DFT results

Q: What does r²SCAN give for CdVF4 (P21/c, monoclinic)?
A: The calculated density is 5.31 g/cm^3, the formation energy with respect to competing phases is 67 meV atom⁻¹ and the cohesive energy is 4.29 eV atom⁻¹.

Task: estimate the GGA-PBE result for SnNb3S6 (P6322, hexagonal).
Answer: total magnetic moment per atom 0.00 μ_B/atom

Task: estimate the GGA-PBE result for a (11-20)-oriented surface of α-Hf.
Answer: γ_surf 1.84 J/m²

Task: estimate the GGA-PBE result for KAgSe (I4/mmm, tetragonal).
Answer: total magnetic moment per atom 0.00 μ_B/atom

Task: estimate the r²SCAN result for LaNiH7 (P63/mmc, hexagonal).
Answer: calculated density 5.22 g/cm^3, cohesive energy 2.92 eV atom⁻¹ and DOS at the Fermi level 0.144 per eV per atom

Task: estimate the r²SCAN result for CsCuCl2 (Cmcm, orthorhombic).
Answer: mean atomic volume 27.1 Å3/atom

Q: What does r²SCAN+U+rVV10 give for WMoCl6 (P312, trigonal)?
A: The calculated density is 4.23 g/cm^3 and the formation energy with respect to competing phases is 2 meV atom⁻¹.

Task: estimate the r²SCAN+U result for CrB3O6 (P63/mmc, hexagonal).
Answer: mean atomic volume 12.2 Å3/atom

Q: What does r²SCAN give for U4Os7Ge6 (Im-3m)?
A: The mean atomic volume is 17.1 Å3/atom.

Q: What does r²SCAN give for RbLi2AlF6 (R-3c, rhombohedral)?
A: The mean atomic volume is 13.8 Å3/atom.

Q: What does r²SCAN+U give for tetragonal KMnF3 (I4/mcm, tetragonal)?
A: The calculated density is 3.43 g/cm^3 and the formation energy with respect to competing phases is -30 meV atom⁻¹.
Experiment gives KMnF3 (perovskite, Pm-3m) a density of 3.395 g/cm³ (pycnometry).

Q: What does r²SCAN+U+rVV10 give for Rb5Fe3Cl12 (Cm, monoclinic)?
A: The formation enthalpy is -1.72 eV atom⁻¹.

Task: estimate the r²SCAN result for double perovskite Ba2CaIrO6.
Answer: calculated density 6.83 g/cm^3, formation energy with respect to competing phases -112 meV atom⁻¹ and cohesive energy 5.43 eV atom⁻¹

Task: estimate the r²SCAN result for Mn4Co4N (I4/mmm, tetragonal).
Answer: DOS at the Fermi level 0.537 per eV per atom

Q: What does r²SCAN+rVV10 give for TlAgHgTe2 (Cmc21, orthorhombic)?
A: The mean atomic volume is 31.4 Å3/atom.

Q: What does r²SCAN+rVV10 give for YPtSi (Pnma, orthorhombic)?
A: The formation enthalpy is -1.28 eV atom⁻¹.

Q: What does r²SCAN+rVV10 give for KAgO (I4/mmm, tetragonal)?
A: The formation enthalpy is -0.89 eV atom⁻¹.

Q: What does GGA-PBE give for LiSiB3 (R-3m, rhombohedral)?
A: The calculated direct band gap is 2.42 eV.

Q: What does r²SCAN+U give for FeCrO4 (I41md, tetragonal)?
A: The largest atom-resolved magnetic moment is 3.63 Bohr magnetons, the magnetisation μ_0M is 1.21 T, the abs(P(E_F)) is 100 % and the energy gain of the FM state over the most stable alternative spin configuration is 36 meV per magnetic atom.

Q: What does r²SCAN give for NaNO3 (Cmcm, orthorhombic)?
A: The mean atomic volume is 15.1 Å3/atom.
In experiments on NaNO3 (R-3c), the volume is 12.48 Å³/atom (293 K, diffraction).

Q: What does r²SCAN+D3 give for Cu6SI4 (P3m1, trigonal)?
A: The mean atomic volume is 23.1 Å3/atom.

Task: estimate the r²SCAN+rVV10 result for Hg3TcO6 (P-1).
Answer: calculated direct band gap 1.98 eV

Task: estimate the GGA-PBE result for NaLiGeO3 (Cc, monoclinic).
Answer: calculated direct band gap 2.79 eV

Task: estimate the GGA-PBE result for U3IrSb4 (I-42d, tetragonal).
Answer: calculated density 11.29 g/cm^3, formation energy with respect to competing phases 46 meV atom⁻¹, cohesive energy 4.92 eV atom⁻¹ and DOS at the Fermi level 1.91 per eV per atom